{"compound": "ScIn2GaO6", "space_group": "#146", "method": "GGA-PBE", "theoretical Eg^dir [eV]": 2.653}
{"compound": "Cd3S2Te", "space_group": "#156", "method": "HSE06", "theoretical Eg^dir [eV]": 0.569}
{"compound": "LaYSc2O6", "space_group": "Pm", "system": "at 1.5 GPa", "method": "revPBE", "theoretical Eg^dir [eV]": 3.611}
{"compound": "Li2CaSiO4", "space_group": "I-42m", "system": "at 5 GPa", "method": "HSE06@PBE", "theoretical Eg^dir [eV]": 8.089}
{"compound": "ordered MgSe0.25Te0.75", "space_group": "#6", "method": "HSE06@PBE", "theoretical Eg^dir [eV]": 2.870}
{"compound": "quartz-type boron phosphate", "method": "B3LYP", "theoretical Eg^dir [eV]": 9.460}
{"compound": "Sn2GeSiO8", "space_group": "C2", "method": "HSE06@PBE", "theoretical Eg^dir [eV]": 4.449}
{"compound": "indium(I) iodide (InI)", "system": "free-standing 2D crystal, +1% uniaxial strain in its plane, at right angles to a shortest lattice vector, other dimensions held", "method": "GLLB-SC", "theoretical Eg^dir [eV]": 3.548}
{"compound": "phenacite-type germanium nitride", "system": "+2% uniaxial strain along [0001]", "method": "GLLB-SC", "theoretical Eg^dir [eV]": 3.155}
{"compound": "Ga7BN8", "space_group": "#6", "method": "GLLB-SC", "theoretical Eg^dir [eV]": 3.591}
{"compound": "A-type yttrium oxide", "method": "HSE06@PBE", "theoretical Eg^dir [eV]": 6.078, "expt.": "Y2O3 (cubic, Ia-3): band gap = 5.6 eV"}
{"compound": "HfGeSi4N8", "space_group": "Pm", "system": "-2.4% biaxial strain in the (001) plane", "method": "GGA-PBEsol", "theoretical Eg^dir [eV]": 2.528}
{"compound": "Sr3HfTiO7", "space_group": "#107", "method": "PBE0", "theoretical Eg^dir [eV]": 4.328}
{"compound": "SiO2", "space_group": "P6222", "system": "-2.4% uniaxial strain along [1-100]", "method": "HSE06@PBE", "theoretical Eg^dir [eV]": 7.585, "expt.": "unstrained SiO2 (P42/mnm): optical gap = 8.75 eV (single crystal, 290 K, optical absorption threshold)"}
{"compound": "zirconia (ZrO2)", "space_group": "#62", "method": "HSE06@PBE", "theoretical Eg^dir [eV]": 6.248, "expt.": "ZrO2 (monoclinic, P21/c): smallest direct gap = 5.3 eV (electron energy loss spectroscopy)"}
{"compound": "NaAg3Li4S4", "space_group": "#215", "method": "HSE06@PBE", "theoretical Eg^dir [eV]": 2.102}
{"compound": "In2O3", "space_group": "R-3", "system": "+1.8% shear strain between [0001] and [11-20]", "method": "HSE06@PBE", "theoretical Eg^dir [eV]": 2.648, "expt.": "unstrained In2O3 (cubic, Ia-3): band gap = 2.8 eV (direct)"}
{"compound": "α-germanium monosulfide", "method": "LDA", "theoretical Eg^dir [eV]": 1.054, "expt.": "smallest direct gap = 1.59 eV (single crystal, 295 K, photoreflectance)"}
{"compound": "strontium chloride (SrCl2)", "space_group": "#136", "method": "GGA-PBE", "theoretical Eg^dir [eV]": 5.256, "expt.": "SrCl2 (Fm-3m): band gap = 7.5 eV"}
{"compound": "ordered GeS0.25Se0.75", "space_group": "#6", "method": "GLLB-SC", "theoretical Eg^dir [eV]": 1.636}
{"compound": "Sr2Pb2ZrSnTi2O12", "space_group": "#107", "system": "-3% biaxial strain in the (110) plane, other dimensions held", "method": "GGA-PBEsol", "theoretical Eg^dir [eV]": 1.921}
{"compound": "diamond cubic Si", "space_group": "Fd-3m", "method": "HSE06", "theoretical Eg^dir [eV]": 3.369, "expt.": "smallest direct gap = 3.4 eV (diamond, approximate)"}
{"compound": "2H-silicon carbide", "space_group": "#186", "system": "started as wurtzite", "method": "HSE06@PBE", "theoretical Eg^dir [eV]": 5.081, "expt.": "SiC (3C, F-43m): smallest direct gap = 6.0 eV (298 K)"}
{"compound": "cubic Ba2BiTaO6", "space_group": "#225", "method": "PW91", "theoretical Eg^dir [eV]": 2.578, "expt.": "Ba2BiTaO6 (R-3): band gap = 3.2 eV (film, 40 nm, optical absorption)"}
{"compound": "MgSnO2", "space_group": "#99", "system": "at 4 GPa", "method": "HSE06+D3(BJ)", "theoretical Eg^dir [eV]": 2.480}
{"compound": "zinc telluride (ZnTe)", "space_group": "#216", "system": "-3% biaxial strain in the (110) plane, other dimensions held", "method": "GW (G₀W₀@PBE)", "theoretical Eg^dir [eV]": 2.199, "expt.": "unstrained ZnTe (F-43m): band gap = 2.26 eV (298 K)"}
{"compound": "GeSiN2O", "space_group": "#8", "system": "-3% uniaxial strain along [100], other dimensions held", "method": "GGA-PBE", "theoretical Eg^dir [eV]": 3.562}
{"compound": "arsenic triiodide (AsI3)", "space_group": "#148", "system": "at 4 GPa", "method": "rev-vdW-DF2", "theoretical Eg^dir [eV]": 1.727}
{"compound": "ordered WTe1.5S0.5", "system": "free-standing 2D crystal", "method": "GGA-PBEsol", "theoretical Eg^dir [eV]": 1.254}
{"compound": "ilmenite-type MgGeO3", "space_group": "R-3", "method": "revPBE+D3(BJ)", "theoretical Eg^dir [eV]": 3.942, "expt.": "MgGeO3 (Pbca): optical gap = 5.68 eV (polycrystal, 295 K, diffuse reflectance)"}
{"compound": "Ba2LaSbO6", "space_group": "#12", "system": "at 12 GPa", "method": "GGA-PBE", "theoretical Eg^dir [eV]": 4.668}
{"compound": "silver bromide (AgBr)", "space_group": "#216", "method": "HSE06@PBE", "theoretical Eg^dir [eV]": 2.407, "expt.": "AgBr (phase not stated): smallest direct gap = 4.44 eV (4.2 K, exciton peak plus binding energy, optical absorption)"}